Fe<sub>2</sub>Co<sub>3</sub>Sn [P-3m1] by HSE06 => magnetic moment 1.83 μB per atom
iron palladium [Fddd] by PBEsol => magnetic moment 1.63 μB per atom; vs observed: FePd (disordered fcc, Fm-3m): saturation moment per atom 1.5 μB (298 K, atomically disordered)
kesterite-type copper manganese tin sulfide by PBEsol+SOC (remark: not the ground state) => magnetic moment 0.62 μB per atom; vs observed: Cu2MnSnS4 (I-42m): saturation moment per atom 0.5875 μB (in a saturating field, 1.4 K, vibrating-sample magnetometry)
Sn<sub>3</sub>VS<sub>7</sub>Te [P3m1] by optB86b-vdW => magnetic moment 0.10 μB per atom
FePt<sub>2</sub>Ni [P4/mmm] by r2SCAN+SOC => magnetic moment 1.27 μB per atom
CaFe<sub>2</sub>Al<sub>3</sub> [P4/mmm] by HSE06 => magnetic moment 0.85 μB per atom
NiWF<sub>6</sub> [R-3] by PBEsol+SOC => magnetic moment 0.02 μB per atom
Mn<sub>3</sub>Sn<sub>2</sub>Al [Cmmm] by PBEsol (remark: not the ground state; doubtful: two programs disagree under PBEsol) => magnetic moment 1.15 μB per atom